{"compound": "HfZrTi2O8", "space_group": "Cmm2", "method": "SevenNet-0 (machine-learned potential)", "E_f [eV atom⁻¹]": -3.24}
{"compound": "half-Heusler ScNiBi", "method": "r2SCAN", "compression modulus [GPa]": 100}
{"compound": "Mn2Pt3Ni3", "space_group": "Pmmm", "method": "PBEsol", "density [g/cm^3]": 14.25, "⟨dNN⟩ [Å]": 2.572, "cell parameter a [Å]": 3.656, "lattice parameter b [Å]": 3.733, "lattice constant c [Å]": 7.441, "avg. NN distance at the Mn site (12 neighbors) [Å]": 2.619}
{"compound": "C15 CaAl2", "space_group": "Fd-3m", "method": "PW91", "density of states within about 0.2 eV of the Fermi energy [states/eV per atom]": 0.476}
{"compound": "PdS2 (palladium disulfide)", "space_group": "Pa-3", "system": "fixed PdSe2 cell", "method": "LDA", "density of states within about 0.4 eV of the Fermi energy [states/eV per atom]": 0.600}
{"compound": "B1 lithium hydride", "system": "+2% equibiaxial strain in (001), other strain components zero", "method": "PBEsol", "remark": "without LO-TO splitting", "highest Γ-point phonon frequency [cm-1]": 651, "experiment": "unstrained LiH (Fm-3m): highest zone-centre phonon 590.4 cm⁻¹ (zone-centre TO phonon)"}
{"compound": "Ru4GeSi3", "space_group": "R3", "method": "SevenNet-0 (machine-learned potential)", "volume per atom [A^3/atom]": 13.6}
{"compound": "SnZr2GeO8", "space_group": "P-4m2", "method": "PBE", "average electron effective mass [mₑ]": 0.28}
{"compound": "BaPbRu2O6", "space_group": "P42/mcm", "method": "PBE", "density of states within about 0.4 eV of the Fermi energy [states/eV per atom]": 0.563, "spin polarization P close to the Fermi level [%]": -13.24, "max. atomic spin moment ms [μ_B]": 0.829}
{"compound": "In3PAs2", "space_group": "I-4m2", "method": "r²SCAN+rVV10", "elastic stiffness coefficient c33 [GPa]": 89.54, "elastic stiffness coefficient c44 [GPa]": 40.33, "Poisson's ratio from the Hill-averaged bulk and shear moduli": 0.293, "empirically estimated Vickers hardness [GPa]": 4.584, "longitudinal wave speed cL in a polycrystal [km s⁻¹]": 4.411, "aggregate shear-wave velocity VS [km s⁻¹]": 2.386}
{"compound": "Sc2HfO5", "space_group": "Cmc21", "system": "-3.6% [100] uniaxial strain", "method": "r2SCAN", "computed bandgap energy [eV]": 5.37}
{"compound": "RbBe2BO3F2", "space_group": "R32", "system": "on the lattice of CsBe2BO3F2", "method": "PBEsol", "remark": "without LO-TO splitting", "highest Γ-point phonon frequency [cm-1]": 1277}
{"compound": "Al2O3 (aluminium oxide)", "space_group": "R3m", "system": "(0001) in-plane biaxial strain of -2%", "method": "PBE", "strain perpendicular to the (0001) plane [%]": 0.974}
{"compound": "zinc-blende aluminium phosphide", "space_group": "F-43m", "system": "(110) in-plane biaxial strain of +0.8%", "method": "GFN1-xTB (tight binding)", "strain energy Es [meV/atom]": 1.155, "mean in-plane stress σ∥ (positive = tensile) [GPa]": 1.050}
{"compound": "Nb3VC2N2", "space_group": "Cm", "system": "+2% [001] uniaxial strain", "method": "PBEsol", "density of states within about 0.2 eV of the Fermi energy [states/eV per atom]": 0.555, "strain energy Es [meV/atom]": 4.597, "axial stress under uniaxial loading (tensile positive) [GPa]": 7.182}
{"compound": "Li3BiS3", "space_group": "R3c", "method": "PET-MAD-S 1.6+D3(BJ) (machine-learned potential)", "volume per atom [A^3/atom]": 19.3}
{"compound": "Hg3In2S6", "space_group": "P3m1", "method": "LDA", "E_f [eV atom⁻¹]": -0.58}
{"compound": "Zr2Al", "space_group": "I4/mcm", "method": "EAM (force field)", "volume per atom [A^3/atom]": 21.4}
{"compound": "Na2LiS3", "space_group": "Amm2", "method": "PET-OMat-S+D3(BJ) (machine-learned potential)", "E_f [eV atom⁻¹]": -0.96}
{"compound": "Cd3Zn", "space_group": "Pm-3m", "method": "TPSS", "density of states within about 0.2 eV of the Fermi energy [states/eV per atom]": 0.347}
{"compound": "Nb2Mo2Se5S", "space_group": "Pm", "system": "(001) in-plane biaxial strain of +2.4%", "method": "GFN1-xTB (tight binding)", "density of states within about 0.2 eV of the Fermi energy [states/eV per atom]": 0.518, "strain energy Es [meV/atom]": 7.548, "mean in-plane stress σ∥ (positive = tensile) [GPa]": 2.366}
{"compound": "ScFePd", "space_group": "Imma", "system": "fixed ScRuPd cell", "method": "PBE", "magnetic moment [Bohr magnetons per atom]": 0.71}
{"compound": "TiSnSe4", "space_group": "P2/m", "method": "LDA", "E_f [eV atom⁻¹]": -0.68}
{"compound": "Al4N3P", "space_group": "P3m1", "method": "PBEsol", "lowest Γ-point phonon frequency excluding acoustic modes (imaginary reported as negative) [cm-1]": 97.92}
{"compound": "Cs2PdF6", "space_group": "Fm-3m", "system": "+1% [111] uniaxial strain", "method": "SCAN", "average electron effective mass [mₑ]": 3.23}
{"compound": "In5P4As", "space_group": "I-4m2", "system": "-1.5% biaxial strain in the (001) plane", "method": "PET-MAD-S 1.6+D3(BJ) (machine-learned potential)", "volume per atom [A^3/atom]": 25.5}
{"compound": "Li4GaH4", "space_group": "I4/m", "method": "optB88-vdW", "density of states within about 0.2 eV of the Fermi energy [states/eV per atom]": 0.094}
{"compound": "Au2C3I", "space_group": "R-3m", "method": "SevenNet-l3i5 (machine-learned potential)", "E_f [eV atom⁻¹]": 1.70}
{"compound": "Y3AlO6", "space_group": "Cm", "method": "revTPSS", "remark": "doubtful: it includes the strain energy of another functional's geometry", "E_f [eV atom⁻¹]": -3.35}
{"compound": "TiCo", "space_group": "Pm-3m", "system": "(001) in-plane biaxial strain of -1.5%", "method": "PET-OMat-S (machine-learned potential)", "remark": "without LO-TO splitting", "highest Γ-point phonon frequency [cm-1]": 226}
{"compound": "Ti3SiO8", "space_group": "C2/m", "system": "(001) in-plane biaxial strain of +1%", "method": "HSEsol", "computed minimum vertical band gap [eV]": 2.860}
{"compound": "CsHgAs3O6", "space_group": "R3", "system": "(0001) in-plane biaxial strain of +2%", "method": "r2SCAN", "computed bandgap energy [eV]": 1.70}